[MEAM (force field)] MnCo2Fe8 [C2/m]: polycrystalline shear modulus in the Voigt-Reuss-Hill approximation = 80.00 GPa, isotropic Young's modulus in the Voigt–Reuss–Hill (VRH) scheme = 209.2 GPa, Voigt-Reuss-Hill Poisson ratio ν_VRH = 0.308, longitudinal wave velocity of the polycrystalline aggregate = 5.998 km/s, transverse acoustic velocity vT in polycrystalline form = 3.162 km/s, Debye temperature from elastic constants = 463.8 K
[PBEsol+DMFT] SrCdCu4O6 [Pmm2]: highest long-lived on-site d-electron moment in the paramagnetic (PM) phase = 0.819 Bohr magnetons, largest instantaneous d-shell magnetic moment = 0.929 Bohr magnetons
[HSE06+BSE] Si2H2Cl4 [P21/c], pressure: 2 GPa: lowest direct exciton binding energy = 1.524 eV, energy of the lowest optically active exciton = 4.298 eV, BSE refractive index at 589 nm = 1.891
[HSE] Ag4Ni4Bi [I4/mmm] (remark: doubtful): ΔHf = 0.1 eV atom⁻¹
[GGA-PBEsol] KInSe2 [I-42d]: cell volume per atom = 32 Å³ per atom [lab value: KInSe2 (C2/c): volume = 31.17 Å³/atom (diffraction)]
[HSE] Mg3CoO6 [R-3], lattice parameters set to Mg3IrO6 values: magnetic moment per atom = 0.3 μB per atom
[HSE] Ir3Fe3Cu2 [Cmmm], (001) biaxial strain, ε∥ = -3.6%, ε⊥ = 0: near-Fermi-level density of states (DOS, window half-width ≈ 0.2 eV) = 0.336 states/eV per atom, DOS spin polarization near EF = -12.75 %, largest on-site spin moment = 3.477 Bohr magnetons
[DFT-LDA] YFeB [P4/nmm], (001)-plane biaxial strain: +2%: cell volume per atom = 15 Å³ per atom